crystal  symmetry  case  method  remark  result  experimental value
MoVP2 (10-10) surface  P-3m1, No. 164  thickness t = 10.9 Å  AM05  -  WF 4.63 eV  -
ZrTeS4  P2/m  sheet, 1 layer  r²SCAN+rVV10  -  cleaving energy 0.27 J/m^2  -
SrNiCu2  R3m  neutral Ni vacancy, 32-atom cell  DFT-HSE06  -  density of electronic states g(E) within roughly 0.4 eV on either side of the Fermi level 0.352 states/eV per atom  -
Fe5V4Nb  P4/mmm, No. 123  -  DFT-r2SCAN  doubtful  elastic stiffness constant C13 75.28 GPa; elastic stiffness constant C33 221.1 GPa; elastic stiffness constant C44 86.38 GPa; maximum atom-resolved spin moment 2.493 Bohr magnetons; Poisson's ratio (Voigt–Reuss–Hill average) 0.226; polycrystalline longitudinal sound velocity 5.631 km s⁻¹  -
GeSi2  P2/m, No. 10  Sn-for-Si substitution (SnSi) (next to 2 Ge and 2 Si), on 1 of 16 sublattice sites  DFT (LDA)  doubtful: it includes the strain energy of another functional's geometry  ΔE_sub 0.58 eV  -
AlHf4GeB2  Amm2, No. 38  -  DFT-PBEsol  -  volume per atom 17.1 Å^3/atom  -
SnGaAl4La3O14  C2, No. 5  -  DFT-HSE06  -  Ga–neighbour distance averaged over the 4 closest atoms 1.854 Å; Al–neighbour distance averaged over the 4 closest atoms 1.765 Å  -
Ga2ZnY3 (10-10) surface  P-3m1, No. 164  thickness t = 8.6 Å  DFT-HSE06  -  WF 3.37 eV  -
AgMo5 (110) surface  C2/m, No. 12  thickness t = 7.7 Å  DFT (LDA)  -  WF 4.27 eV  -
Bi4Si3O12  I-43d, No. 220  -  DD-PBE0  -  calculated largest gap near EF 6.092 eV; calculated HOMO-LUMO gap 6.092 eV  optical gap 4.35 eV (single crystal, transmission cut-off wavelength)
La4Ca3  -  slab cut parallel to the (101) plane, thickness ≈ 11 Å, indexed as {771} in the underlying cubic cell  DFT-PBEsol  -  density of electronic states g(E) within roughly 0.2 eV on either side of the Fermi level 1.506 states/eV per atom  -
Y2SrS3  P-3m1, No. 164  -  DFT-PBEsol  -  calculated VBM–CBM gap 0.00 eV  -
ordered MoS1.5Se0.5  R3m, No. 160  P-for-Se substitution (PSe) (site 1 of 2), on 1 of 6 sublattice sites  r²SCAN+D3(BJ)  -  ΔE_sub 1.33 eV  -
orthorhombic Cu2GeSe3  -  Mo-for-Cu substitution (MoCu), doped with 25% molybdenum  DFT-PBEsol  -  density of electronic states g(E) within roughly 0.4 eV on either side of the Fermi level 0.343 states/eV per atom  -
Ag3Te (100) surface  I4/mmm, No. 139  thickness t = 4.3 Å  DFT-HSE06  -  electron affinity 3.61 eV  -
Bi2Ni2ZrMg  Fdd2, No. 43  Nb-for-Zr substitution (NbZr), on 1 of 4 sublattice sites  DFT-HSE06  doubtful: it includes the strain energy of another functional's geometry  ΔE_sub 2.00 eV  -
GdPS  Pnma  -  DFT-PBEsol  -  lattice parameter a 5.348 Å; b-axis lattice constant 5.307 Å; cell parameter along the c axis 16.56 Å  a = 5.408, b = 5.362, c = 16.742 Å (diffraction, on the paper's own axes)
ReAgKBr5Cl  P1, No. 1  -  DFT-r2SCAN  -  ⟨dNN⟩ for Br 2.526 Å  -
Al5CoNi  P4/mmm, No. 123  -  DFT-PBEsol  -  reflectivity at 589 nm 56.44 %; real part of the complex refractive index at 589 nm 2.622; optical extinction coefficient at a wavelength of 589 nm 3.310; real part of the complex refractive index at 193 nm 0.903; optical extinction coefficient at a wavelength of 193 nm 2.502  -
Sn2TeSe6  -  neutral Sn-on-Se antisite (SnSe) (next to 1 Sn and 2 Te) in a sheet, periodic cell with 27 atoms  DFT-r2SCAN  doubtful  VBM depth below vacuum 5.78 eV  -
GaPdZr2 (110) surface  P4/mmm, No. 123  thickness t = 6.4 Å  r²SCAN+SOC  -  WF 3.96 eV  -
AlCo3Hf2 (10-10) surface  P63/mmc, No. 194  thickness t = 13.0 Å  SG4  -  density of electronic states g(E) within roughly 0.2 eV on either side of the Fermi level 0.948 states/eV per atom  -
Cu2Te2O5Cl2  P-4, No. 81  F-for-Cl substitution (FCl), on 1 of 8 sublattice sites  SevenNet-l3i5 (machine-learned potential)  not the ground state  ΔE_sub -1.44 eV  -
Al5PdZr  P4/mmm, No. 123  Ni-for-Pd substitution (NiPd), on 1 of 4 sublattice sites  DFT-r2SCAN  -  lattice parameter a 4.191 Å; cell parameter along the c axis 6.726 Å; average bond length at the dopant site (8 nearest neighbors) 2.446 Å; relative change in mean atomic volume -1.463 %  -